[r²SCANh] barium tritelluride (BaTe₃) (P4̄2₁m): calculated band gap = 1.61 eV
[r2SCAN] La2 O5 Sr2 (Cmce) (remark: the crystal is unstable): energy given off in reacting with ice = 1.05 eV per molecule
[Meep, on r²SCAN+rVV10] N2 S1 Sc3 (P6₃/mmc): wire-grid extinction ratio at 193 nm = 32.4 dB, wire-grid transmittance at 193 nm = 26 %
[r²SCAN, Reuss's bound at 300 K] Cs2Li2GeO4 (P-1): Reuss bulk modulus at 300 K by r2SCAN = 33.3 GPa
[HSE06] ZnGa2GeN4 (I-42m): calculated band gap = 2.99 eV [experimental value: ZnGa2GeN4 (alloy, P63mc): band gap = 3.02 eV]
[r²SCAN+U] Al4 Fe2 O9 (P3̄c1): calculated band gap = 2.54 eV
[r2SCAN] Pt3 Si4 (C2/m): width of the hyperbolic range of photon energy = 0.00 eV, chroma C* = 9, lightness L* = 73, redness a* = 4, yellowness b* = 8, least plasma energy over polarisations = 5.01 eV
[r2SCAN] Hg1 Mg2 Te3 (Cc): calculated band gap = 1.69 eV
[PBEsol] O8 Sn1 Zr3 (P2): formation energy = -3.02 eV/atom
[r2SCAN] K2SbO2(PO4) (Pnma), (001) surface: ionization potential = 5.55 eV
[anisotropic Eliashberg theory in r²SCAN] N5 Y4 Zr1 (C2/m), spin-orbit: if heavy: superconducting temperature by anisotropic Eliashberg theory in r2SCAN, with any correction for spin-orbit coupling = 0.2 K
[HSE06+D3] low-temperature germanium disulphide (Fdd2): magnetic moment = 0.00 μB/atom
[r²SCAN+U] O3-NaCoO2 (R-3m): magnetic moment = 0.00 μB/atom
[r²SCAN+D4] Nb3 Te2 (I4/mmm): shear modulus = 30 GPa, Young's modulus = 77 GPa
[PBE0] tantalum orthoborate (TaBO₄) (I4₁/amd) (remark: without LO-TO splitting): highest zone-center phonon = 1015 cm-1
[r²SCAN+rVV10, Reuss's bound at 300 K] tavorite vanadium fluorophosphate: Reuss bulk modulus at 300 K by r2SCAN with dispersion forces = 62.1 GPa
[r2SCAN] silver thioaluminate (AgAlS₂) (P3m1): volume = 18.4 Å³/atom [experimental value: volume = 18.14 Å³/atom (diffraction)]
[r²SCAN+rVV10] Ge1 In2 Se1 (I4̄2d): calculated band gap = 0.22 eV
[perturbation theory (r²SCAN)] NaCuSe2 (P21/c), temperature: 600, bands: hse06, carriers: electrons, doping: 19: electronic permittivity, as AMSET was given it = 12.3
[HSE06] lithium scandium double tungstate (LiScW₂O₈) (C2/c), carriers: electrons: electron mass in HSE06, in the lightest direction = 2.12 mₑ, electron mass in HSE06, in the heaviest direction = 6.16 mₑ, assured density-of-states mass of the electrons in HSE06 = 4.23 mₑ, complexity factor of the electrons in HSE06 = 1.5, assured complexity factor of the electrons in HSE06 = 1.5, least vertical distance from the electrons' band to the next, near its edge, in HSE06 = 0.13 eV
[Boltzmann equation in r²SCAN+rVV10] chromium thiochloride (CrSCl) (Pmmn): share of the lattice thermal conductivity that is tunnelling between modes at 300 K by the Boltzmann equation in r2SCAN = 0.51 %, mean width of the phonons, as a share of their frequency, in r2SCAN with dispersion forces at 300 K = 0.6 %
[r2SCAN] Hf4CuN2 (Cmcm): density = 13.06 g/cm³, energy above competing phases = -7 meV/atom, cohesive energy = 6.79 eV/atom, states at Fermi level = 0.36 per eV per atom
[optB86b-vdW] Cu1 Pt1 Sr2 (R3m): magnetic moment = 0.00 μB/atom
[r²SCANh] TbSnO3Cl (C2/m) (remark: without LO-TO splitting): highest zone-center phonon = 734 cm-1
[r2SCAN] MgZn2-type YRe₂: density = 13.75 g/cm³, energy above competing phases = -174 meV/atom, cohesive energy = 6.63 eV/atom, states at Fermi level = 0.71 per eV per atom
[r²SCAN+rVV10] Pr2(CN2)3 (C2/m): shear modulus = 34 GPa, Young's modulus = 92 GPa
[r²SCAN+rVV10] In1 Na5 S4 (P2₁/m): lattice thermal conductivity along a at 300 K by the Boltzmann equation in r2SCAN = 1.05 W/(m K), lattice thermal conductivity along b at 300 K by the Boltzmann equation in r2SCAN = 1.12 W/(m K), lattice thermal conductivity along c at 300 K by the Boltzmann equation in r2SCAN = 1.00 W/(m K), free path beyond which half of the heat is carried at 300 K by the Boltzmann equation in r2SCAN = 12.3 nm, mean lattice thermal conductivity with one isotope of each element at 300 K by the Boltzmann equation in r2SCAN = 1.06 W/(m K), share of the heat-carrying phonons' scattering that is by four-phonon collisions at 300 K by the Boltzmann equation in r2SCAN = 14.8 %
[HSE06 with spin-orbit coupling where it matters, over all directions] As4 Ga4 S1 Zn1 (R3m), carriers: electrons: electron effective mass = 0.10 m_e
[r²SCAN+rVV10] Ge3 Na1 Sb1 Te5 (R3m): volume = 28.4 Å³/atom
[r²SCAN+U] ilmenite CdSnO3 (R-3): formation energy = -1.73 eV/atom
[the bands' velocities (r²SCAN, with PBEsol's spin-orbit correction)] In3 Sb3 Zr10 (P6̄2m): plasma energy in r2SCAN = 2.23 eV
[r2SCAN] Ga2 Ta1 (Pnma): magnetic moment = 0.00 μB/atom